With PBE+D3(BJ), we obtain for MoVS<sub>2</sub>Se<sub>2</sub> (No. 187) a ΔE<sub>f</sub> of -0.8 eV per atom. With PBEsol, we obtain for Cs5AgSe3 (P-62m) (remark: doubtful: it includes the strain energy of another functional's geometry) a ΔE<sub>f</sub> of -0.9 eV per atom. Calculations on a neutral vacant carbon site (site 3 of 6) in SnSi<sub>5</sub>C<sub>6</sub> (No. 156) (36-site supercell) with RPBE+D3 (remark: doubtful) yield a net magnetic moment of the simulation cell (spin only) of 0.400 μB and a largest local spin magnetic moment μ<sub>spin</sub> of 0.036 μB. With r²SCAN+D3(BJ), we obtain for a 2D sheet of WSeTe (No. 164) (N = 2 layers) an E<sub>vac</sub> − E<sub>CBM</sub> of 3.3 eV. Calculations on sodium yttrium oxide(11-20) (No. 166) (slab thickness = 5.1 Å) with PBE yield an E<sub>vac</sub> − E<sub>CBM</sub> of 2.0 eV. With MACE-MPA-0 (machine-learned potential), we obtain for the Ge3SSeTe (11-20) surface (P3m1, trigonal) (9.9 Å thick layer) a specific surface energy of 0.2 J m-2. Calculations on a zinc dopant on an indium site in InGa<sub>2</sub>AlO<sub>6</sub> (No. 146) (1 of 4 replaced) with LDA yield a largest local spin magnetic moment μ<sub>spin</sub> of 0.078 μB. As measured, Na2MoO4 (Fd-3m) has a volume of 13.50 Å³/atom (298 K, diffraction). With LAK, we obtain for Na2MoO4 (Fd-3m) a mean atomic volume of 13 Å3/atom. Calculations on Zr<sub>2</sub>Ti<sub>3</sub>Nb (No. 187) with PBEsol (remark: doubtful: the cell and its end members may not have kept one structure) yield an energy relative to the composition-weighted average of ZrTi<sub>2</sub> and ZrNb<sub>2</sub> in their P-6m2 forms of 15.54 meV per atom. With PBE, we obtain for Cr substituting for Fe in bcc Fe (Im-3m) (1 in 32) (remark: doubtful) a unit-cell parameter a of 2.836 angstrom, an average distance from the dopant site to its 8 nearest neighbors of 2.453 angstrom and a change in average atomic volume of 0.649 %. Calculations on MgZnS<sub>2</sub> (No. 160) with PBEsol yield an effective mass of electrons of 0.19 m_e. Calculations on a neutral Rb vacancy in Rb2MnTe2 (C2/c) (30-atom cell) with RPBE yield a net magnetic moment of the simulation cell (spin only) of 29 μB and a largest local spin magnetic moment μ<sub>spin</sub> of 4.332 μB. Calculations on the neutral silicon self-interstitial in GeSi<sub>5</sub> (No. 156) (24-atom cell, Ge-rich growth conditions) with WC (remark: doubtful: it includes the strain energy of another functional's geometry) yield an energy of formation of 3.3 eV. With PBEsol, we obtain for a neutral vacant hafnium site (site 3 of 3) in Hf<sub>3</sub>TiC<sub>2</sub>N<sub>2</sub> (No. 160) (32-atom supercell, referenced to the pure elements) an energy of formation of 5.8 eV. Calculations on a 2D sheet of Sn<sub>3</sub>ZnO<sub>4</sub> (No. 25) (N = 2 layers) with PBE+D3(BJ) yield a cleavage energy of 0.4 J m-2. Calculations on a tin dopant on a germanium site in Si<sub>7</sub>Ge (No. 215) (1 of 4 replaced) with r2SCAN yield an energy of substitution of 0.6 eV.